Calculated properties

Within r²SCAN+rVV10, Sn7Te8 (P4/mmm) is found to have a theoretical band gap of 0.0 eV.

Within DFT-r2SCAN, Ti2ZnSb3 (C2/m) is found to have a density of 6.69 g/cm³, an energy above competing phases of 29 meV/atom, a cohesive energy of 3.46 eV/atom and a states at Fermi level of 0.52 per eV per atom.

Within DFT-r2SCAN, Zn₄Ru₃Ni₉Ba₇KGeAs₁₅ (Pmm2, orthorhombic) is found to have a shear modulus of 29 GPa and a Young's modulus of 74 GPa.

Within r²SCANh, K2PdS (Cmcm) is found to have a volume of 25 Å³ per atom.

10H-silicon carbide (P3m1, trigonal) was studied in r²SCAN (on a learned potential's structures, which DFT didn't relax again where its forces were small, with any size correction from that potential's own relaxations), where its migration barrier for interstitial Cu along the easiest path equals 1.62 eV.

In the lab, Cd(OH)2 (Cm) shows a volume of 9.85 Å³/atom (diffraction). cadmium hydroxide (P-3m1, trigonal) was studied in r²SCAN+D4, where its volume equals 10 Å³ per atom.

Within DFT-r2SCAN, the lanthanum platinum thorium nitride LaPtThN₃ (P-1, triclinic) is found to have a shear modulus of 77 GPa and a Young's modulus of 198 GPa.

Within r²SCAN+rVV10, an In₃AsSe₃(001) slab (Cm, monoclinic) (remark: may be polar) is found to have a surface energy of 0.6 J/m².

Within r²SCAN+rVV10, the potassium lanthanum cobalt germanide K₂LaCo₄Ge₄ (I4/mmm, tetragonal) is found to have a shear modulus of 25 GPa and a Young's modulus of 62 GPa.

Within r²SCAN+rVV10, CsB3H (I4/mmm) is found to have a mean surface energy of the equilibrium shape of 0.33 J/m², a share of the equilibrium shape on its main form of face of 73 %, a flatness of the equilibrium shape of 8.25, an elongation of the equilibrium shape of 1 and a sphericity of the equilibrium shape of 0.49.

Within DFT-r2SCAN, a (001)-oriented surface of silver niobium oxide AgNb₂O₆ (P2₁/c, monoclinic) is found to have an adsorption energy of H on an anion of -2.36 eV.

a Ta₂TiCO₂(011) slab (Amm2, orthorhombic) was studied in DFT-r2SCAN, where its surface energy equals 1.7 J/m².